With HSE06 hybrid DFT, we obtain for FrTl2F7 [Cmmm, orthorhombic] a calculated largest spacing between adjacent energy levels near the Fermi level of 3.765 eV and a calculated highest occupied to lowest unoccupied eigenvalue gap of 3.765 eV.

With DD-RSH-CAM, we obtain for a neutral S vacancy in Zn4STe3 [Amm2] (32-atom cell) a calculated largest spacing between adjacent energy levels near the Fermi level of 2.074 eV and a calculated highest occupied to lowest unoccupied eigenvalue gap of 2.074 eV.

Calculations on a niobium-on-titanium substitution (Nb_Ti) in ZrTiSi2O8 [Cm, monoclinic] (1-in-4 replacement) with HSE06 hybrid DFT yield a calculated largest spacing between adjacent energy levels near the Fermi level of 4.150 eV, a calculated highest occupied to lowest unoccupied eigenvalue gap of 0.000 eV, a total spin magnetic moment of the cell of 1 Bohr magnetons and a maximum spin magnetic moment on a single atom of 0.326 Bohr magnetons.

With SCAN0, we obtain for wolframite-type GaTaO4 [P2/c] a calculated largest spacing between adjacent energy levels near the Fermi level of 6.240 eV and a calculated highest occupied to lowest unoccupied eigenvalue gap of 6.240 eV. Experimentally, it has a band gap of 4.61 eV (powder, diffuse reflectance).

With M11, we obtain for a phosphorus-on-sulfur substitution (P_S) (site 3 of 3) in CsAgTeS3 [P2_1/c, monoclinic] (1-in-12 replacement) (remark: doubtful) a calculated largest spacing between adjacent energy levels near the Fermi level of 5.483 eV. Experimentally, undoped CsAgTeS3 (β-KAgTeS3 type) has a band gap of 2.4 eV.

Calculations on a mercury-on-aluminum substitution (Hg_Al) in MgZrRhAl [F-43m, cubic] (1-in-8 replacement) with HSE06 hybrid DFT yield a calculated largest spacing between adjacent energy levels near the Fermi level of 0.784 eV and a calculated highest occupied to lowest unoccupied eigenvalue gap of 0.000 eV.

Calculations on Zn substituting for Hg in CdHgS2 [Pna21] (1 in 8) with rev-vdW-DF2 yield a calculated largest spacing between adjacent energy levels near the Fermi level of 0.348 eV and a calculated highest occupied to lowest unoccupied eigenvalue gap of 0.348 eV.

With HSE06 hybrid DFT, we obtain for a scandium-on-strontium substitution (Sc_Sr) in Sr2OsO6 [P-3, trigonal] (1-in-6 replacement) a calculated largest spacing between adjacent energy levels near the Fermi level of 1.461 eV, a calculated highest occupied to lowest unoccupied eigenvalue gap of 0.000 eV, a total spin magnetic moment of the cell of 1 Bohr magnetons and a maximum spin magnetic moment on a single atom of 0.270 Bohr magnetons.

Calculations on Y3Sc2InN6 [P-3m1, trigonal] with GGA-PBEsol yield a calculated largest spacing between adjacent energy levels near the Fermi level of 0.396 eV and a calculated highest occupied to lowest unoccupied eigenvalue gap of 0.396 eV.

With DD-RSH-CAM, we obtain for a germanium-on-oxygen substitution (Ge_O) in LiNbO3-type zinc tin trioxide [R3c, rhombohedral] (1-in-24 replacement) a calculated largest spacing between adjacent energy levels near the Fermi level of 2.094 eV and a calculated highest occupied to lowest unoccupied eigenvalue gap of 1.898 eV. Experimentally, undoped ZnSnO3 (R3c) has a band gap of 3.4 eV.

With HSE06+D3(BJ), we obtain for a neutral selenium-on-sulfur antisite defect (Se_S) in W3MoS2Se6 [Cm, monoclinic] (periodic cell with 24 atoms) a calculated largest spacing between adjacent energy levels near the Fermi level of 1.424 eV and a calculated highest occupied to lowest unoccupied eigenvalue gap of 1.424 eV.

With r²SCAN+D3(BJ)-ATM, we obtain for AsOF [Pna21] a calculated largest spacing between adjacent energy levels near the Fermi level of 4.564 eV and a calculated highest occupied to lowest unoccupied eigenvalue gap of 4.564 eV.

With HSE06+D3(BJ), we obtain for gallium monosulfide [R-3m, rhombohedral] a calculated largest spacing between adjacent energy levels near the Fermi level of 2.447 eV and a calculated highest occupied to lowest unoccupied eigenvalue gap of 2.447 eV. As measured, GaS (3-layer polytype, R-3m) has a band gap of 2.55 eV (film, room-temperature photoluminescence).

With HSE06 hybrid DFT, we obtain for an arsenic-on-sulfur substitution (As_S) in MgCd3S2Se2 [Fmm2, orthorhombic] (1-in-8 replacement) a calculated largest spacing between adjacent energy levels near the Fermi level of 0.881 eV, a calculated highest occupied to lowest unoccupied eigenvalue gap of 0.678 eV, a total spin magnetic moment of the cell of 1 Bohr magnetons and a maximum spin magnetic moment on a single atom of 0.414 Bohr magnetons.

With mTASK, we obtain for a neutral Zr-on-Sr antisite in SrZrN2 [R-3m] (52-atom cell) a calculated largest spacing between adjacent energy levels near the Fermi level of 1.425 eV and a calculated highest occupied to lowest unoccupied eigenvalue gap of 0.000 eV.

Calculations on Cs substituting for K in KLa2TaO6 [R3] (1 in 4) with SOGGA yield a calculated largest spacing between adjacent energy levels near the Fermi level of 3.662 eV and a calculated highest occupied to lowest unoccupied eigenvalue gap of 3.662 eV.

With PBE0@PBE, we obtain for a neutral argon interstitial defect (Ar_i) in InGa3Al2N6 [P3m1, trigonal] (periodic cell with 36 atoms) a calculated largest spacing between adjacent energy levels near the Fermi level of 2.894 eV and a calculated highest occupied to lowest unoccupied eigenvalue gap of 2.894 eV.

Calculations on a nitrogen-on-oxygen substitution (N_O) in Cs3TeO3F3 [R3, rhombohedral] (1-in-9 replacement) with HSE06 hybrid DFT yield a calculated largest spacing between adjacent energy levels near the Fermi level of 2.507 eV, a calculated highest occupied to lowest unoccupied eigenvalue gap of 2.507 eV, a total spin magnetic moment of the cell of 1 Bohr magnetons and a maximum spin magnetic moment on a single atom of 0.716 Bohr magnetons.

Calculations on a phosphorus-on-nitrogen substitution (P_N) in NaBa4B3N6 [Im-3m, cubic] (1-in-12 replacement) with GW (G₀W₀@r²SCAN) yield a calculated largest spacing between adjacent energy levels near the Fermi level of 3.294 eV and a calculated highest occupied to lowest unoccupied eigenvalue gap of 3.294 eV.

Calculations on a neutral Ne interstitial in Cs2V5O13 [I4mm] (40-atom cell) with HSE06 hybrid DFT (remark: doubtful) yield a calculated largest spacing between adjacent energy levels near the Fermi level of 2.208 eV.

With DD-r²SCANH, we obtain for Mg3SnSe4 [I-42m] a calculated largest spacing between adjacent energy levels near the Fermi level of 2.142 eV and a calculated highest occupied to lowest unoccupied eigenvalue gap of 2.142 eV.

Calculations on a neutral strontium vacancy (V_Sr) in SrYAgSe3 [P2_1/m, monoclinic] (periodic cell with 24 atoms) with HSE06 hybrid DFT yield a calculated largest spacing between adjacent energy levels near the Fermi level of 1.672 eV and a calculated highest occupied to lowest unoccupied eigenvalue gap of 0.000 eV.

With HSE06 hybrid DFT, we obtain for Rb2NaErF6 [Fm-3m] (remark: doubtful) a calculated largest spacing between adjacent energy levels near the Fermi level of 6.427 eV.

With HSE06 hybrid DFT, we obtain for a tin-on-titanium substitution (Sn_Ti) (site 2 of 2) in La4Ti3O12 [R-3, rhombohedral] (1-in-6 replacement) a calculated largest spacing between adjacent energy levels near the Fermi level of 4.684 eV and a calculated highest occupied to lowest unoccupied eigenvalue gap of 4.684 eV. Experimentally, undoped La4Ti3O12 (R-3) has a band gap of 3.95 eV (powder, diffuse reflectance onset).

With CAM-B3LYP, we obtain for a copper-on-vanadium substitution (Cu_V) in magnesium orthovanadate [Cmce, orthorhombic] (1-in-4 replacement) a calculated largest spacing between adjacent energy levels near the Fermi level of 5.509 eV, a calculated highest occupied to lowest unoccupied eigenvalue gap of 5.509 eV, a total spin magnetic moment of the cell of 4 Bohr magnetons and a maximum spin magnetic moment on a single atom of 0.966 Bohr magnetons. Experimentally, undoped Mg3V2O8 (Cmce) has an optical gap of 3.85 eV (fundamental absorption boundary, optical absorption).

With r²SCAN+D4, we obtain for a neutral chlorine-on-nitrogen antisite defect (Cl_N) in calcium nitride chloride [P6_3/mmc, hexagonal] (periodic cell with 32 atoms) a calculated largest spacing between adjacent energy levels near the Fermi level of 2.417 eV and a calculated highest occupied to lowest unoccupied eigenvalue gap of 0.000 eV.

With DFT-LDA, we obtain for a scandium-on-magnesium substitution (Sc_Mg) in Sr3Mg2Cu2As4 [P-3m1, trigonal] (1-in-8 replacement) a calculated largest spacing between adjacent energy levels near the Fermi level of 0.214 eV and a calculated highest occupied to lowest unoccupied eigenvalue gap of 0.000 eV.

With evGW@r²SCAN, we obtain for AgPS [Pnma, orthorhombic] a calculated largest spacing between adjacent energy levels near the Fermi level of 0.868 eV and a calculated highest occupied to lowest unoccupied eigenvalue gap of 0.868 eV.

With DSH, we obtain for a neutral selenium vacancy (V_Se) in K2PdSe2 [Immm, orthorhombic] (periodic cell with 35 atoms) a calculated largest spacing between adjacent energy levels near the Fermi level of 1.562 eV and a calculated highest occupied to lowest unoccupied eigenvalue gap of 1.562 eV.

With SOGGA, we obtain for a neutral oxygen vacancy (V_O) (next to 1 Pb and 2 Ti) in TiPbO4 [I4_1md, tetragonal] (periodic cell with 24 atoms) a calculated largest spacing between adjacent energy levels near the Fermi level of 0.926 eV and a calculated highest occupied to lowest unoccupied eigenvalue gap of 0.926 eV.

With DD-r²SCANH, we obtain for Mg2Cd2S3Te [R3m] a calculated largest spacing between adjacent energy levels near the Fermi level of 2.034 eV and a calculated highest occupied to lowest unoccupied eigenvalue gap of 2.034 eV.

With HSEsol, we obtain for a neutral gallium vacancy (V_Ga) (next to 1 In, 2 Se and 1 Te) in a sheet of In2GaTeSe2 (periodic cell with 36 atoms) a calculated largest spacing between adjacent energy levels near the Fermi level of 1.726 eV and a maximum spin magnetic moment on a single atom of 0.141 Bohr magnetons.